Computed values

crystal, symmetry, case, measured, theory, remark, result
zinc-blende boron monophosphide, "F-43m, No. 216", -, "BP (F-43m): smallest direct gap = 4.25 eV (film, photo- and electroreflectance)", GFN1-xTB (tight binding), -, "theoretical direct gap Eg,dir 3.184 eV"
α-quartz GeO2, P3121, "+1.5% uniaxial strain along [11-20], other dimensions held", "unstrained GeO2 (hexagonal, quartz type, P3121): band gap = 6.6 eV", DFT-HSE06, -, "theoretical direct gap Eg,dir 5.122 eV"
SeTeZn2, "P3m1, No. 156", at 8 GPa, -, MACE-MPA-0 (machine-learned potential), -, lowest Γ-point phonon frequency excluding acoustic modes (imaginary reported as negative) 38.50 cm⁻¹
Sc2InN3, P4/mmm, -, -, PET-MAD-S 1.6 (machine-learned potential), -, cell volume per atom 11.8 Å3/atom
GeNiPtSi, "Pmn21, No. 31", -, -, DFT-PBEsol, -, first-shell Ni bond distance (max.) 2.908 Å
MnP-type iron(III) phosphide, -, -, volume = 11.80 Å³/atom (diffraction), MACE-MPA-0 (machine-learned potential), -, cell volume per atom 10.6 Å3/atom
CoFe6Ni, "Amm2, No. 38", +1% biaxial strain in the (001) plane, -, PET-OMat-S (machine-learned potential), -, strain energy 2.165 meV/atom; direction-averaged in-plane stress σip (positive for tension) 2.959 GPa
Hf3O8W, "Pmmm, No. 47", +1% biaxial strain in the (001) plane, -, DFT-PBEsol, -, cell volume per atom 10.5 Å3/atom
GaO4TlZn, "R3m, No. 160", +1% uniaxial strain along [11-20], -, PET-OMAD-S (machine-learned potential), -, cell volume per atom 12.3 Å3/atom
MoTe4W, "P-6m2, No. 187", +1% biaxial strain in the (0001) plane, -, rev-vdW-DF2, without LO-TO splitting, top zone-centre optical mode 281 cm⁻¹
MoNbO8V2, "Pmmm, No. 47", -, -, DFT-r2SCAN, -, theoretical energy gap 0.00 eV
SrNb2O6, P4/mmm, +1.5% biaxial strain in the (001) plane, unstrained SrNb2O6 (P21/c): volume = 13.18 Å³/atom (diffraction), PET-OMat-S (machine-learned potential), -, cell volume per atom 14.6 Å3/atom
Pt2Mo-type MoNi2, -, -1% biaxial strain in the (001) plane, -, PET-MAD-S 1.6 (machine-learned potential), -, strain energy 3.464 meV/atom; direction-averaged in-plane stress σip (positive for tension) -4.583 GPa
La2O8SbTa, "Cm, No. 8", +1% biaxial strain in the (010) plane, -, DFT-r2SCAN, -, "theoretical direct gap Eg,dir 4.058 eV"
defect chalcopyrite zinc selenogallate, "I-4, No. 82", +2.25% shear strain between [110] and [001], -, optB88-vdW, -, hole conductivity effective mass (directional harmonic mean) 0.293 m_e; strain energy 1.448 meV/atom; shear component of the stress tensor 0.782 GPa
LaPt4Si4Y, "Cmmm, No. 65", +1% uniaxial strain along [100], -, DFT-r2SCAN, -, "density of states within about 0.2 eV of the Fermi energy 0.329 states/eV per atom; strain energy 0.230 meV/atom; σ (uniaxial, tension positive) 0.654 GPa"
HfO6SnSr2, "I4/m, No. 87", -, -, DFT-PBE, doubtful: it includes the strain energy of another functional's geometry, formation energy per atom -2.79 eV atom⁻¹
hexagonal zinc monoselenide, -, +2% biaxial strain in the (0001) plane, -, DFT-PBE, -, lowest Γ-point phonon frequency excluding acoustic modes (imaginary reported as negative) 49.33 cm⁻¹
AlInLuO6Sc, "R3, No. 146", -, -, SevenNet-0 (machine-learned potential), -, incompressibility 131 GPa
TiAuCu2, P4/mmm, -3% biaxial strain in the (001) plane, -, MACE-MPA-0 (machine-learned potential), -, cell volume per atom 14.5 Å3/atom
SiTa2Zn, "Pmmm, No. 47", on the lattice of Ta2ZnGe, -, DFT-PBE, -, average nearest-neighbor distance 2.819 Å; avg. NN distance at the Si site (12 neighbors) 2.846 Å
CoNiSi4, C2/m, -3% biaxial strain in the (010) plane, -, DFT-PBE, -, first-shell Si bond distance (max.) 2.692 Å; ε⊥ (normal to the (010) plane) 2.281 %
hafnium zirconate, "I41/a, No. 88", -, -, DFT-PBEsol, -, lowest Γ-point phonon frequency excluding acoustic modes (imaginary reported as negative) 85.54 cm⁻¹; one-third of the trace of the high-frequency dielectric tensor 5.365; static refractive index n(0) averaged over directions 2.316; linear birefringence (e-ray index minus o-ray index) -0.115
LaYAl2O6, P4/mmm, -, -, DFT (LDA), -, incompressibility 226 GPa
AsPSe3Y4, "P-6m2, No. 187", -, -, vdW-DF-cx, doubtful: it includes the strain energy of another functional's geometry, formation energy per atom -1.43 eV atom⁻¹
Cu2HfSc, "Pm, No. 6", -, -, PW91, -, density of states within about 0.2 eV of the Fermi energy 0.723 states/eV per atom; average Fermi velocity 2.261 10⁵ m/s
MoNb2S8W, "Pmm2, No. 25", +2% biaxial strain in the (010) plane, -, GFN1-xTB (tight binding), doubtful: it relaxed to a cell whose proportions differ from the given one's by over 8%, cell volume per atom 17.0 Å3/atom
P4TlY3Zn, "P-43m, No. 215", -, -, PET-OMAD-S (machine-learned potential), without LO-TO splitting, top zone-centre optical mode 299 cm⁻¹
Ge5Si, Imm2, +1% biaxial strain in the (001) plane, -, SevenNet-0 (machine-learned potential), -, lowest Γ-point phonon frequency excluding acoustic modes (imaginary reported as negative) 68.98 cm⁻¹
Co6MoW, "P-6m2, No. 187", +0.8% biaxial strain in the (11-20) plane, -, DFT-PBE, -, ε⊥ (normal to the (11-20) plane) -0.544 %
FeO2Se2Ta, "P2/m, No. 10", +1.5% uniaxial strain along [001], -, DFT-PBEsol, -, first-shell Fe bond distance (max.) 2.146 Å; average Poisson strain -0.484 %
MoO9W2, "Cmmm, No. 65", +0.8% biaxial strain in the (001) plane, -, PW91, -, strain energy 2.707 meV/atom; direction-averaged in-plane stress σip (positive for tension) 3.397 GPa